Simulation summary

When As2OSe2 [P21] is calculated with HSE06+D3(BJ), the mean electron effective mass is 0.18 electron masses.

We ran RS-DDH on stannite silver zinc tin sulfide ((110) biaxial strain, ε = +0.5%) and found that its theoretical band gap is 1.42 eV.

When NaInS2 [I-42d] is calculated with r2SCAN meta-GGA, the mean electron effective mass is 0.30 electron masses.

When monoclinic In2BNP2 [No. 8] is calculated with DFT-LDA, the volume is 16.5 Å³ per atom.

When tetragonal MgAg2SiS4 [No. 82] is calculated with PET-MAD-S 1.6 (machine-learned potential), the bulk modulus is 58 GPa.

We ran DFT (PBEsol) on orthorhombic HfZn5 [No. 65] and found that its density of states within about 0.2 eV of the Fermi level is 0.342 states/eV per atom.

We ran DFT (PBEsol) on ZrTiCl4F2 [I4/mmm] and found that its bulk modulus is 57 GPa.

When orthorhombic La2PtGa [No. 38] is calculated with SevenNet-l3i5 (machine-learned potential), the volume is 26.6 Å³ per atom.

We ran r2SCAN meta-GGA on monoclinic ordered KTe0.5Se1.5 [No. 9] (with the lattice vectors of K2TeS3) and found that its static dielectric constant is 7.3.

We ran HSE06 hybrid DFT on NbGa [Cmcm] (-1.5% biaxial strain in the (010) plane, other dimensions held) and found that its mean Fermi velocity is 4.953 10⁵ m/s, its energy relative to the unstrained cell is 9.790 meV/atom and its mean in-plane stress, positive in tension is -6.617 GPa.

When triclinic BaAg2SiS3Se [No. 1] is calculated with DFT (PBEsol), the bulk modulus is 46 GPa.

When monoclinic ordered Hf0.5Zr1.5Ge0.5Si0.5 [No. 5] is calculated with PET-MAD-S 1.6 (machine-learned potential), the bulk modulus is 114 GPa.

We ran DFT-LDA on hexagonal MnGaO3 [No. 194] and found that its density of states within about 0.2 eV of the Fermi level is 0.255 states/eV per atom, its spin polarisation near the Fermi level is 99.98 % and its largest spin moment on one atom is 3.722 μB.

When RhPdCuAl [F-43m] (+3% biaxial strain in the (111) plane) is calculated with DFT (PBEsol), the lowest optical phonon at the zone centre (negative if imaginary) is 153.4 cm⁻¹.

When rhombohedral Sr2NiCu [No. 160] is calculated with SCAN+rVV10, the volume is 29.3 Å³ per atom.

When ZrPd2In [Fm-3m] is calculated with HSE06 hybrid DFT, the volume is 17.8 Å³ per atom.

We ran r2SCAN meta-GGA on rhombohedral Ti2InN [No. 160] and found that its density of states within about 0.2 eV of the Fermi level is 0.543 states/eV per atom and its mean Fermi velocity is 2.918 10⁵ m/s.

When trigonal ordered BeZnS1.75Se0.25 [No. 156] is calculated with r2SCAN+SOC, the hole mass (harmonic mean over directions) is 0.610 m_e.

When orthorhombic ordered Cd0.5Hg0.5S0.5Te0.5 [No. 25] ((001) biaxial strain, ε = +0.8%) is calculated with WC, the energy relative to the unstrained cell is 0.432 meV/atom and the mean in-plane stress, positive in tension is 0.285 GPa.

We ran DFT-LDA on tetragonal ordered Ge0.25Si0.75 [No. 122] (ε_[100] = -3%, uniaxial) (remark: without LO-TO splitting) and found that its highest zone-center phonon frequency is 508 cm⁻¹. Experiment gives Ge0.25Si0.75 (diamond-type random alloy, Fd-3m) a highest zone-centre phonon of 502 cm⁻¹ (film, 300 K, Raman scattering).

We ran HISS on trigonal barium digermanide [No. 164] (with the lattice vectors of BaSi2) and found that its lowest optical phonon at the zone centre (negative if imaginary) is 112.1 cm⁻¹.

We ran DFT-LDA on rhombohedral boron monoselenide [No. 166] ((0001) biaxial strain, ε = +0.8%) and found that its theoretical smallest direct gap is 2.789 eV.

When tetragonal Pd5PtCu2 [No. 139] is calculated with HSE06 hybrid DFT, the formation energy is -0.10 eV per atom.

We ran DFT-LDA on cubic MgZrIrGa [No. 216] (remark: doubtful) and found that its static dielectric constant is 35.4.